formula; symmetry; case; lab value; method; remark; highest Γ-point phonon frequency [cm-1]
V4AlMo3; Fmmm; -; -; HSE06; without LO-TO splitting; 421
In5PBi2Sb2; R3m; -; -; PBEsol; without LO-TO splitting; 285
FrK2F3; P-3m1; -; -; SG4; without LO-TO splitting; 262
In2GaN2As; P3m1; +3% shear deformation between [1-100] and [11-20]; -; MACE-MPA-0 (machine-learned potential); without LO-TO splitting; 535
InAl4As2P3; R3m; -; -; PBEsol; without LO-TO splitting; 449
B2NP; P-4m2; +1.5% biaxial strain in the (110) plane; -; PET-OMat-S (machine-learned potential); without LO-TO splitting; 931
HfCo4Pt; F-43m; -; -; PBEsol; without LO-TO splitting; 343
barium titanium sulfide; C2/m; with the lattice vectors of BaHfS3; unstrained BaTiS3 (hexagonal room-temperature phase, P63cm): highest zone-centre phonon = 385 cm⁻¹ (300 K, polarized Raman); PBEsol; without LO-TO splitting; 353
MnNb2Rh3; P4/mmm; -; -; PBEsol; "not the ground state; without LO-TO splitting"; 261
TiCo2Al2; I4/mmm; -; -; MACE-MPA-0 (machine-learned potential); "doubtful: it relaxed to a cell whose proportions differ from the given one's by over 8%; without LO-TO splitting"; 316
LaAlSi; P-6m2; with the lattice vectors of LaAlGe; unstrained LaAlSi (body-centered tetragonal, LaPtGe-type, I41md): highest zone-centre phonon = 422 cm⁻¹ (single crystal, 300 K, polarized Raman spectroscopy); PBEsol; without LO-TO splitting; 393
ZnHfO3; R3c; -; -; HSE06; without LO-TO splitting; 763